Computed values

| formula | space group | theory | volume [Å^3/atom] | measured |
|---|---|---|---|---|
| MgRh2 | Fd-3m | r2SCAN meta-GGA | 15.8 | - |
| Li2Ti4N5 | C2/m | r2SCAN meta-GGA | 10.3 | - |
| Hf3NbTc2Ge3 | Amm2 | DFT (PBEsol) | 16.6 | - |
| Sc5MgCoRu | Cm | r2SCAN meta-GGA | 20.1 | - |
| PrMoC2 | Pnma | r2SCAN meta-GGA | 14.6 | - |
| CsK2As7P4 | P-1 | r2SCAN+rVV10 | 29.9 | - |
| KCuTe | P63/mmc | r2SCAN+rVV10 | 27.9 | volume 28.57 Å³/atom (diffraction) |
| elpasolite Cs2NaYF6 | Fm-3m | HSE06 hybrid DFT | 18.9 | - |
| UMoB4 | P6/mmm | DFT (PBE) | 9.9 | - |
| BiBO3 | R3m | r2SCAN meta-GGA | 12.3 | BiBO3 (P21/c): volume 13.07 Å³/atom (diffraction) |
| CsKO | F-43m | r2SCAN+rVV10 | 25.4 | - |
| Li3In3Mo2O12 | R3 | r2SCAN meta-GGA | 11.1 | - |